Simulation summary

Calculations on GaIn₇P₅As₃ (space group P3m1) with revTPSS yield a calculated minimum direct band gap of 0.238 eV. Calculations on AgPd2Zn (space group P4/mmm) (started as P4/mmm) with PBEsol (remark: doubtful) yield an average v_F of 9.311 10⁵ m/s. Calculations on Bi3O4Cl (space group P4/mmm) with r2SCAN yield a cell volume per atom of 18 Å³/atom. When Bi3O4Cl (C2/c) is measured, the volume is 18.66 Å³/atom (293 K, diffraction). With HSE06, we obtain for FeRh3 (space group P63/mmc) (on the lattice of NbRh3) a calculated energy band gap of 0.0 eV. With PET-OMat-S (machine-learned potential), we obtain for W₅V₄ (space group I4/mmm) an E_f of -0.1 eV per atom. Calculations on Cu₄Mg₄LaCa (space group P1̄) with PBEsol yield a calculated energy band gap of 0.0 eV. Calculations on RbSeO₂F (space group P2₁/m) (+1.6% biaxial (001) strain at constant perpendicular cell length) with MACE-MPA-0 (machine-learned potential) yield an E_strain of 1.344 meV per atom and an average in-plane stress (σ_xx + σ_yy)/2 (tensile > 0) of 0.562 GPa. Calculations on NiCuAl4 (space group P3m1) with EAM (force field) (remark: doubtful: it relaxed to a cell whose proportions differ from the given one's by over 8%) yield a lowest zone-centre optic mode frequency (negative when imaginary) of 54.89 1/cm. With r2SCAN, we obtain for Cu₂GaLaCa₂Se₆ (space group Pm) an E_f of -1.3 eV per atom. Calculations on Ru3Ni (space group Pmm2) with r2SCAN yield a unit cell dimension a of 2.694 Å, a cell length b of 4.181 Å, a cell length c of 4.577 Å, a mass per unit volume of 11.66 g/cm³, an average nearest-neighbor distance of 2.580 Å and a smallest first-neighbour distance of nickel of 2.564 Å. With r2SCAN, we obtain for Cu₃PtNi₃ (space group R3m) (remark: doubtful: it includes the strain energy of another functional's geometry) an E_f of 0.0 eV per atom. With r²SCAN+SOC, we obtain for PbZn₂Ba₂ (space group C2/c) (remark: doubtful: it includes the strain energy of another functional's geometry) an E_f of -0.4 eV per atom. With r2SCAN, we obtain for ZrHfSr₃O₇ (space group I4mm) (at the lattice parameters of Sr₃HfTiO₇) a harmonic mean of the directional hole effective masses of 1.356 m₀. Calculations on cubic pyrochlore calcium pyrotantalate (uniaxially strained by -0.8% along [111]) with HSE06 yield a calculated energy band gap of 3.8 eV. Calculations on Sn₂ZrHfS₈ (space group P2/m) with r²SCAN+D3(BJ) yield a calculated energy band gap of 0.4 eV. With r2SCAN, we obtain for barium metaniobate (BaNb₂O₆) (space group Pmma) (-1.6% biaxial strain parallel to (010)) a cell volume per atom of 14 Å³/atom. Measurements on unstrained BaNb2O6 (P21/c) find a volume of 13.86 Å³/atom (diffraction). With r2SCAN, we obtain for GaInCd₂Ag₂ (space group Pm) (+3.6% biaxial strain parallel to (001)) a longest center-to-vertex distance in the Cd coordination polyhedron of 3.527 Å and an out-of-plane strain ε_⊥ for the (001) orientation of -2.806 %. With GW (G₀W₀@PBEsol), we obtain for ZnCu₂SiS₃Te (space group P1) a calculated energy band gap of 1.2 eV. With HSE03, we obtain for GaIn₂Mg₃Ba₃ (space group P6̄2m) (+2% biaxial strain parallel to (112̄0)) a density of states within about 0.2 eV of the Fermi energy of 0.831 states/eV per atom, an E_strain of 3.264 meV per atom and an average in-plane stress (σ_xx + σ_yy)/2 (tensile > 0) of 0.824 GPa. Calculations on ReSnSe₄ (space group C2/m) with PET-OMat-S (machine-learned potential) (remark: doubtful: it includes the strain energy of another functional's geometry) yield an E_f of -0.2 eV per atom. Calculations on Al₃Co₂ (space group P3̄m1) with rMGGAC yield a density of states within about 0.2 eV of the Fermi energy of 0.780 states/eV per atom. With PBEsol, we obtain for SrHOBr (space group P6₃mc) an electron effective mass m* of 0.34 m₀. Calculations on Mo₂Ru₂Nb₃ (space group R3̄m) with r2SCAN yield a density of states within about 0.2 eV of the Fermi energy of 0.866 states/eV per atom, an arithmetic mean of the Voigt and Reuss shear moduli of 96.85 GPa, a modulus of elasticity (Hill average) of 256.0 GPa, a c11 of 365.9 GPa, a c12 of 177.6 GPa and a c13 of 178.7 GPa. With HSE06, we obtain for SrRaSTe (space group R3m) a c13 of 26.08 GPa, a c33 of 61.33 GPa, a c44 of 28.54 GPa, a Hill-averaged Poisson ratio of 0.257, a polycrystalline longitudinal elastic wave velocity v_l of 3.490 km/s and a transverse elastic wave velocity in the polycrystal of 1.997 km/s.